DFT results

Calculations on IrNi3Si4 (Pm) with r2SCAN meta-GGA yield a theoretical band gap of 0.00 eV.
With DFT (PBE), we obtain for a two-dimensional crystal of MoTe$_2$ (+3.6% biaxial strain in its plane) a CBM depth below vacuum of 4.24 eV.
Calculations on Ni13Ga8Ge (C2/m) with DFT (PBE) yield a length of lattice vector a of 9.929 angstrom, a cell length b of 7.894 angstrom, a c-axis length of 8.480 angstrom and a conventional-cell β of 125.3 °.
With LAK, we obtain for matlockite-type LaOCl (+1.5% biaxial strain in the (100) plane) (remark: doubtful) a directional harmonic mean hole mass ⟨1/m$_h$*⟩⁻¹ of 1.460 mₑ.
With r2SCAN meta-GGA, we obtain for a sheet of AlTe an average in-plane Young's modulus of the sheet of 24.86 N/m.
Calculations on Ge$_2$SeTe (P4/mmm, no. 123) (at 1.5 GPa) with DFT-LDA yield a bulk modulus K of 68 GPa. In experiments on Ge2SeTe (alloy, R3m) at ambient pressure, the bulk modulus is 43 GPa (synchrotron powder XRD in a diamond anvil cell).
With DFT (PBEsol), we obtain for AlNO$_4$ (I$\bar{4}$, no. 82) a formation enthalpy of -1.15 eV atom⁻¹.
Calculations on BiRuO$_3$ (R3c, no. 161) with PET-OMat-S (machine-learned potential) yield a stiffness matrix element C44 of 71.78 GPa, a Poisson's ratio ν$_H$ in the Hill approximation of 0.333, a longitudinal sound velocity v$_l$ (polycrystalline) of 4.744 km/s, an aggregate shear-wave velocity V$_S$ of 2.372 km/s and a Θ$_D$ (elastic) of 342.6 K.
With HSE06 hybrid DFT, we obtain for K$_2$Ag$_2$SeTe (P4mm, no. 99) (+2% biaxial strain in the (001) plane, other dimensions held) a theoretical lowest direct band-gap energy E$_{dir}$ of 1.216 eV.
Calculations on a two-dimensional crystal of Sb$_2$SeTe$_2$ (-1.5% uniaxial strain along a shortest lattice vector) with r2SCAN meta-GGA yield a nearest-neighbor distance averaged over all atoms of 2.943 angstrom, a geometric thickness (center to center of the outermost atoms) of 7.285 angstrom, a min. Sb–1NN distance of 2.802 angstrom, a d$_{max}$ from Sb to its first coordination shell of 3.169 angstrom and an in-plane lateral strain of 0.440 %.
Calculations on ScFe$_6$Ge$_6$ (P6/mmm, no. 191) (+2.25% shear strain between [1-100] and [11-20]) with PET-OMat-S (machine-learned potential) yield a strain-induced change in total energy of 1.481 meV per atom and a τ$_{shear}$ of 1.562 GPa.
With r2SCANh, we obtain for Ca$_3$AsBi (Pm$\bar{3}$m, no. 221) a theoretical lowest direct band-gap energy E$_{dir}$ of 0.827 eV.
With PBE+D3(BJ), we obtain for TaWSe$_4$ (P$\bar{6}$m2, no. 187) (+1% biaxial strain in the (0001) plane) a strain perpendicular to the (0001) plane of -0.636 %.
Calculations on AuCo$_4$GaS$_8$ (F$\bar{4}$3m, no. 216) (at 8 GPa) with B3LYP yield a theoretical lowest direct band-gap energy E$_{dir}$ of 2.270 eV.
Calculations on In2GaPAs2 (Immm) with DFT (PBEsol) yield a mean atomic volume of 20.6 Å³ per atom.
With GFN1-xTB (tight binding), we obtain for Ti$_2$NbVN$_4$ (R3m, no. 160) (-3% biaxial strain in the (10-10) plane) (remark: doubtful: it relaxed to a cell whose proportions differ from the given one's by over 8%) a mean atomic volume of 8.0 Å³ per atom.
Calculations on SbTaO$_4$ (Cmmm, no. 65) with MACE-MPA-0+D3(BJ) (machine-learned potential) yield a mean atomic volume of 13.8 Å³ per atom. Experiment gives SbTaO4 (Pnna) a volume of 13.37 Å³/atom (diffraction).
Calculations on TiTaS4 (Cmmm) with DFT (PBEsol) yield a density ρ of 5.102 g/cc, a nearest-neighbor distance averaged over all atoms of 2.378 angstrom, a length of lattice vector a of 8.279 angstrom, a cell length b of 8.429 angstrom, a c-axis length of 3.331 angstrom and an avg. NN distance at the S site (3 neighbors) of 2.412 angstrom.
Calculations on Mg2ZnO3 (P-3m1) (+1.6% uniaxial strain along [0001]) with DFT (PBEsol) yield a static dielectric constant κ of 15.2.
With PBE0@PBE, we obtain for GeSi$_5$N$_8$ (I$\bar{4}$, no. 82) (at 12 GPa) a theoretical band gap of 6.12 eV.
With DFT (PBEsol), we obtain for alpha-LiFeO2-type LiInO$_2$ (at 20 GPa) an electron effective mass m* of 0.35 mₑ.
Calculations on stishovite (SiO$_2$) (P4$_2$/mnm, no. 136) with AM05 yield a directional harmonic mean hole mass ⟨1/m$_h$*⟩⁻¹ of 1.242 mₑ.
Calculations on 4H-SiC (+2.4% biaxial strain in the (0001) plane, other dimensions held) with PET-MAD-S 1.6 (machine-learned potential) yield a strain-induced change in total energy of 20.06 meV per atom and an average of the two in-plane principal stresses (tension taken as positive) of 12.36 GPa.
Calculations on B20 CoSi (P213) with DFT-LDA yield a bulk modulus K of 257 GPa. Experiment gives it a bulk modulus of 207 GPa.